Computed values

Calculations on AgTi3N (space group No. 221) with r²SCAN yield a signed spin polarisation of the current (majority +, minority −) of 0.00 %, a minimum plasma frequency over all directions of 2.49 eV, an ωp (maximum over directions) of 2.49 eV, an electron mean free path–resistivity product λρ_0 of 22.4 10⁻¹⁶ Ω m², a minimum ρλ over the transport axes of 22.4 10⁻¹⁶ Ω m² and a resistivity–mean free path product along the least favorable axis of 22.4 10⁻¹⁶ Ω m². With HSE06, we obtain for SiCO4 (space group No. 82) a theoretical direct band gap of 9.43 eV. Calculations on Si3C2S2 (space group P-4m2) with r2SCAN+rVV10 yield a theoretical density of 2.82 g/cm³, a signed distance to the hull of all other phases (positive above) of 88 meV atom⁻¹ and an atomisation energy per atom of 5.57 eV/atom. With r2SCAN+U, we obtain for CuBe4AlO6 (space group R-3m) (temperature: 300) a κL along c at room temperature (r2SCAN+U, phonon BTE) of 42.88 W m-1 K-1. With r²SCAN, we obtain for Mo2VCa2Rb3O12 (space group No. 15) a bulk modulus K of 38 GPa. Calculations on BaNb2O6 (space group Pbcn) (temperature: 300) with HSE06 yield a HSE06 lattice thermal conductivity along the most conductive direction at room temperature of 2.93 W m-1 K-1, an isotopically pure mean κL at room temperature (HSE06, BTE) of 1.94 W m-1 K-1, a relative contribution of four-phonon processes to the scattering of heat-carrying modes at room temperature, from the Boltzmann transport equation with HSE06 of 12.6 %, a phonon mean free path at 50% cumulative lattice thermal conductivity at room temperature (BTE, HSE06) of 8.4 nm, an aa component of the lattice thermal conductivity tensor at room temperature (phonon Boltzmann equation, DFT-HSE06) of 1.51 W m-1 K-1 and a lattice thermal conductivity κb at room temperature from HSE06 BTE calculations of 1.34 W m-1 K-1. Calculations on AlSiP3 (space group Pnma) with r²SCAN yield a mean atomic volume of 17.8 Å³ per atom. In the lab, AlSiP3 (Pnma) shows a volume of 17.61 Å³/atom (diffraction). With r²SCAN, we obtain for V4GaN3 (space group No. 194) a net spin moment of 0.00 μB per atom.